Formula & Symmetry & System & Theory & Remark & Result & experiment \\
\hline
hexagonal TaSe$_2$ & P6$_3$/mmc & - & PBE+D3(BJ) & - & volume per atom 21 Å³ per atom & volume 21.58 Å³/atom (diffraction) \\
α-quartz SiO$_2$ & - & biaxial ε$_∥$ = -1%, (0001) plane & non-SCC DFTB (tight binding) & - & volume per atom 12 Å³ per atom & unstrained SiO2 (P3121): volume 12.58 Å³/atom (diffraction) \\
rhombohedral MnCaO$_3$ & R$\bar{3}$ & - & DFT (r2SCAN) & doubtful: it includes the strain energy of another functional's geometry & E$_f$ -2.6 eV atom⁻¹ & MnCaO3 (Pnma): formation enthalpy -1238 kJ/mol (powder) \\
cubic perovskite PbGeO$_3$ & - & uniaxial strain ∥ [001]: -2% & SCAN & doubtful: the gap is so narrow that the bands may be crossed or inverted & theoretical direct gap E$_g$,dir 1.899 eV & - \\
BaSrHfZrO6 & R-3m & +2% uniaxial strain along [1-100] & DFT (PBEsol) & - & strain energy per atom 3.942 meV atom⁻¹; longitudinal stress in uniaxial tension (+) or compression (−) 4.607 GPa & - \\
monoclinic MoTa$_6$ & C2/m & uniaxial strain ∥ [010]: +1% & DFT (PBEsol) & - & volume per atom 17 Å³ per atom & - \\
monoclinic Zn$_2$GeSiN$_4$ & Pc & uniaxial strain ∥ [001]: -2.4% & PET-MAD-S 1.6 (machine-learned potential) & - & strain energy per atom 5.852 meV atom⁻¹; longitudinal stress in uniaxial tension (+) or compression (−) -7.113 GPa & - \\
CoSi & P63/mmc & - & PET-OMat-S (machine-learned potential) & - & E$_f$ -0.4 eV atom⁻¹ & CoSi (FeSi type, P213): formation enthalpy -0.52 eV/atom \\